Simulation summary

When a sheet of Bi2Te3 (R-3m) (2 layers) is calculated with PBE+D3(BJ), the electron affinity is 4.4 eV. Experimentally, Bi2Te3 (R-3m) has an electron affinity of 5.2 eV.
When a sheet of CoCl2 is calculated with PW91, the electron affinity is 5.9 eV.
When the (0001) lonsdaleite Si surface (d_slab = 9.5 Å, hydrogen termination) is calculated with DFT (PBE), the electron affinity is 3.7 eV.
We ran DFT (PBE) on the (11-20) InAl2P3 surface (P3m1, No. 156) (6.0 Å thick film) and found that its electron affinity is 4.9 eV.
We ran optB86b-vdW on a sheet of CuAlI4 (C2/m, No. 12) (3 layers thick) and found that its electron affinity is 4.4 eV.
We ran HSE06@PBE on the (100) surface of Cd3SSe2 (I-4m2) (4.3 Å film) and found that its electron affinity is 3.6 eV.
We ran DFT (PBEsol) on a sheet of alpha-GeS (2 layers thick) and found that its electron affinity is 3.5 eV. When GeS (Pnma) is measured, the electron affinity is 4.11 eV (photoemission ionisation energy minus band gap).
When the (0001) phenacite-type Ge3N4 surface (6.2 Å thick film) is calculated with DFT (PBE), the electron affinity is 5.2 eV.
When the (11-20) surface of In2CTe (R3m) (6.0 Å film) is calculated with PBE+D4, the electron affinity is 4.3 eV.
When the (1 1 0) CaCl2 surface (Fm-3m, No. 225) (11.7 Å thick film) is calculated with DFT (PBE), the electron affinity is 1.7 eV.
We ran DFT-LDA on a neutral molybdenum monovacancy (V_Mo) in a sheet of MoS2 (biaxial strain ε∥ = +1.2%, cell size 36 atoms) and found that its electron affinity is 5.8 eV.
When the (11-20) ordered In0.5Al0.5P surface (P3m1, No. 156) (4.0 Å thick film) is calculated with HSE06 hybrid DFT, the electron affinity is 3.4 eV.